1. CoSb2-type IrN₂, -2.4% uniaxial deformation along [010]: GGA-PBEsol mean atomic volume 8.9 Å³/atom
2. YbPt2Si2 (I4/mmm): r2SCAN+rVV10 (remark: doubtful: the average over energy may be far from the value at the Fermi level itself, and can even change the other way) near-Fermi-level density of states (DOS, window half-width ≈ 0.2 eV) 1.220 states/eV per atom
3. ordered Mg₀.₅Zn₀.₅S (Pna2₁), (001) biaxial strain, ε∥ = +1%, ε⊥ = 0: GGA-PBEsol static dielectric constant ε0 8.0
4. ZrTi₄NbN₆ (P3m1): GGA-PBEsol B0 297 GPa
5. Sb₂CrO₂S₃ (I4/mmm): HSE06 hybrid DFT computed band-gap energy 0.00 eV
6. AgHSe (Aem2): r2SCAN+D3(BJ) lattice parameter a 6.771 Å, lattice constant b 5.950 Å, unit cell dimension c 5.959 Å, D_calc 5.197 g cm⁻³, mean NN distance 1.818 Å, distance from hydrogen to the closest atom in its first coordination shell 1.471 Å
7. w-BN, (11-20) biaxial strain, ε = -1%: GGA-PBEsol (remark: without LO-TO splitting) highest-frequency Γ mode without LO–TO splitting 1131 cm-1 [experiment: unstrained BN (hexagonal, AA' stacking, P63/mmc): highest zone-centre phonon 1367 cm⁻¹ (infrared spectroscopy)]
8. Sr₂Ta₂O₇ (C2/m): GGA-PBEsol one-third of the trace of the high-frequency dielectric tensor 3.311, orientationally averaged refractive index in the long-wavelength limit 1.820
9. Ba₂TiS₂Se₂ (I4/mmm), using the Ba₂HfS₂Se₂ cell parameters: r2SCAN+rVV10 computed band-gap energy 0.21 eV
10. zinc-blende ZnS, shear strain of +4.5% between the [110] and [001] directions: PET-OMAD-S (machine-learned potential) average κL at room temperature 37.30 W/(m K), average κL at room temperature (isotopically pure) 42.55 W/(m K) [experiment: ZnS (cubic, F-43m): thermal conductivity 27 W/(m K) (single crystal, undoped)]
11. Cs2RuCl6 (Fm-3m): HSE12s highest spin magnetic moment among all atomic sites 1.707 μB
12. InGaSTe (Pm), -1% biaxial strain in the (001) plane: DFT-LDA mean atomic volume 24.9 Å³/atom
13. Mg3Zn4S5Se2 (R3m), +2.4% shear strain between [0001] and [11-20]: GGA-PBEsol computed band-gap energy 1.74 eV
14. VRuO₄ (Cmmm), using the TaRuO₄ cell parameters: AM05 (remark: doubtful: the cell isn't fully relaxed) near-Fermi-level density of states (DOS, window half-width ≈ 0.2 eV) 0.991 states/eV per atom, spin polarization P close to the Fermi level 37.13 %, highest spin magnetic moment among all atomic sites 0.634 μB
15. Rb3WO3F3 (R3): PET-MAD-S 1.6 (machine-learned potential) (remark: without LO-TO splitting) highest-frequency Γ mode without LO–TO splitting 903 cm-1
16. CaMgTl2Cl6 (R-3): GGA-PBEsol static dielectric constant ε0 16.6
17. Hf₂NbGa (P4/mmm): GGA-PBEsol (remark: doubtful) unscreened plasma frequency along c 3.018 eV, ρλ figure of merit for c-axis transport 19.77 10⁻¹⁶ Ω m²
18. Cs₃K₂AgSb₂ (R-3m), (0001) biaxial strain, ε = -4.5%: HSE06 hybrid DFT computed Eg (direct) 2.136 eV, strain energy per atom 22.14 meV atom⁻¹, average in-plane stress (tensile positive) -2.032 GPa
19. AlGa₂NAs₂ (Imm2), +1.5% uniaxial deformation along [100]: SevenNet-l3i5 (machine-learned potential) strain energy per atom 0.974 meV atom⁻¹, uniaxial stress (tension positive) 1.125 GPa
20. ScInSnAl (Pmmm): GGA-PBEsol Debye temperature ΘD from the average sound velocity 251.0 K
21. LiTiNO (P-6m2): DFT-LDA min. optical phonon freq. at Γ (imag. as negative) -134.1 cm-1
22. AuCu₅Sn₂ (Amm2): MACE-MPA-0 (machine-learned potential) mean atomic volume 15.5 Å³/atom
23. Zr3PtSe8 (P-3m1), at 3 GPa: r2SCAN+D3(BJ) near-Fermi-level density of states (DOS, window half-width ≈ 0.4 eV) 0.148 states/eV per atom
24. Mg₂PbHg₃Se₃Te₃ (Cm): HSE06 hybrid DFT mean atomic volume 32.6 Å³/atom
25. CuZrSe₂ (P-3m1): HISS computed band-gap energy 0.00 eV
26. Pt₂Au (Fd-3m): HSE06 hybrid DFT computed band-gap energy 0.00 eV
27. HfTaPtSe₆ (P3m1): HSE06 hybrid DFT (remark: doubtful: it includes the strain energy of another functional's geometry) formation energy -0.95 eV per atom
28. Ti₂TaAl₅ (I4/mmm): r2SCAN meta-GGA B0 131 GPa
29. BiAlPAs (Cc): r2SCAN meta-GGA mean atomic volume 25.4 Å³/atom
30. Hf₂CrN₃ (Immm), (001) biaxial strain, ε = +0.75%: r2SCAN+rVV10 near-Fermi-level density of states (DOS, window half-width ≈ 0.2 eV) 0.244 states/eV per atom, spin polarization P close to the Fermi level -10.92 %, highest spin magnetic moment among all atomic sites 2.701 μB
31. PdPt₃Al₈ (Pm-3m): PET-OMAD-S (machine-learned potential) formation energy -0.79 eV per atom
32. HfTi₂C₃ (P-3m1): optPBE-vdW near-Fermi-level density of states (DOS, window half-width ≈ 0.4 eV) 0.151 states/eV per atom